At the DFT-LDA level, Nb3Pd (Pm-3n) shows a mean atomic volume of 17 A^3/atom.
According to vdW-DF-cx, La2Pd2GeAs (P-6m2) (pressurized to 2 GPa) has a mean atomic volume of 22 A^3/atom.
At the r2SCAN+SOC level, the Ta-Ru-Pt-Co compound Ta2Ru2PtCo3 (C2/m) shows a mean atomic volume of 13 A^3/atom.
According to r2SCAN+SOC, Hg4Zn3Se2Te5 (R3m) (biaxial ε_∥ = +2.4%, (11-20) plane) has a mean atomic volume of 31 A^3/atom.
At the mTASK level, ordered Mg0.2Zn0.8O (I-4) shows a harmonic mean of the directional hole effective masses of 0.870 mₑ.
At the r2SCAN meta-GGA level, CdIn2SiAs3P (Cm) shows a harmonic mean of the directional hole effective masses of 0.165 mₑ, a Γ-point frequency of the computational cell's topmost phonon branch of 433.2 1/cm and a formation energy referenced to the I-42m phases of CdIn2SiAs4 and CdIn2SiP4 of 2.739 meV atom⁻¹.
According to MS-B86bl, the Cr-Au compound CrAu2 (Fmmm) has a ΔH_f of -0.1 eV per atom.
At the HISS level, B20 CoSi shows a mean atomic volume of 10 A^3/atom.
At the DFT (PBEsol) level, SrMgAuSi2 (F222) shows a mean atomic volume of 20 A^3/atom.
According to AM05, ordered Cd0.5Hg0.5C2N2SeS (C2) has an electron effective mass m* of 1.29 mₑ.
At the HSE06 hybrid DFT level, Ti2ZnN (titanium zinc nitride) (P63/mmc) ((0001) in-plane biaxial strain of +2%, no out-of-plane cell relaxation) (remark: without LO-TO splitting) shows a highest phonon wavenumber at q = 0 (without LO–TO splitting) of 589 1/cm.
At the HSE06 hybrid DFT level, HfTiSi (Ima2) (remark: doubtful: it includes the strain energy of another functional's geometry) shows a ΔH_f of -0.7 eV per atom.
According to DFT (PBEsol), TaNb6Zn (Pm-3) (remark: doubtful) has a bulk resistivity at room temperature of 114 uOhm cm.
At the MACE-MPA-0+D3(BJ) (machine-learned potential) level, BaSrZnSeO6 (F-43m) shows a Debye characteristic temperature from elastic data of 470.7 K.
At the BEEF-vdW level, ordered Ti2P0.5As0.5Bi (P2/m) shows a mean atomic volume of 20 A^3/atom.
According to MS0, PdSnF6 (palladium tin fluoride) (R-3m) (keeping the PdPbF6 lattice) has a calculated smallest direct gap of 2.068 eV.
At the r2SCAN meta-GGA level, Pd2Si3 (palladium silicide) (P63/mmc) (+1.2% strain applied along the [0001] axis) shows a calculated bandgap energy of 0.0 eV.
According to PBEsol+SOC, L12 CrCo3 (remark: doubtful: the cells may be in different spin or electronic states, so their differences needn't come from the stated change) has a net spin moment of 0.0 μB/atom.
At the DFT-LDA level, Ga2AlBAs4 (P3m1) (keeping the Ga2AlBP4 lattice) shows a calculated bandgap energy of 0.2 eV.
According to PET-MAD-S 1.6 (machine-learned potential), LaYPtGe (Amm2) has a bulk modulus B of 73 GPa.
According to DFT (PBEsol), MoV2 (Fd-3m) has a mean atomic volume of 14 A^3/atom.
At the DFT (PBEsol) level, TaWTiC3 (tantalum tungsten titanium carbide) (R3) shows a mean atomic volume of 11 A^3/atom.
At the HSE06 hybrid DFT level, InBSb2 (P-4m2) (-0.8% strain applied along the [001] axis) shows a calculated bandgap energy of 0.0 eV.
At the r2SCAN meta-GGA level, Cu2ZnSiS4 (Pmn21) (biaxial ε_∥ = +1.5%, (001) plane) shows a longest center-to-vertex distance in the Cu coordination polyhedron of 2.330 angstrom and a strain perpendicular to the (001) plane of -0.821 %.
According to HSE06+D3, HfAs2O6F2 (P-3m1) (remark: doubtful: two programs disagree under rVV10) has a unit-cell edge length c of 6.097 angstrom.
According to HISS, Fr2PbCl4 (I4/mmm) (remark: without LO-TO splitting) has a highest phonon wavenumber at q = 0 (without LO–TO splitting) of 194 1/cm.
According to DFT (PBEsol), the Ca-Pt-Ag compound Ca2Pt3Ag (R-3m) has an elastic stiffness coefficient c33 of 205.6 GPa, an elastic stiffness coefficient c44 of 43.81 GPa, a Drude ħω_p (rms average over x, y and z) of 4.292 eV, an intraband plasma energy for polarisation parallel to the basal plane of 4.437 eV, a bare c-axis plasma frequency ω_p,c of 3.986 eV and an orientation-averaged ρλ product of 14.52 10⁻¹⁶ Ω m².
According to PET-OMAD-S (machine-learned potential), CaAg2SiS4 (I-42m) has a ΔH_f of -0.8 eV per atom.
According to DFT (PBEsol), Ga4AlP2N2Sb (Imm2) has a ΔH_f of -0.3 eV per atom.
Experimentally, unstrained Au (Fm-3m) has a resistivity of 2.21 μΩ cm (at 293 K). At the r2SCAN meta-GGA level, Au (Fm-3m) (+3% strain applied along the [001] axis) shows a bulk resistivity at room temperature of 3 uOhm cm.
According to r2SCAN+SOC, In2GaNSb2 (P3m1) (biaxial ε_∥ = -1.5%, (11-20) plane) has a mean atomic volume of 26 A^3/atom.
At the r2SCAN meta-GGA level, Zr4N3O (Cmmm) shows an electron-phonon interaction constant lambda of 0.889 and an electronic MFP λ_e (T = 300 K) of 3.634 nm.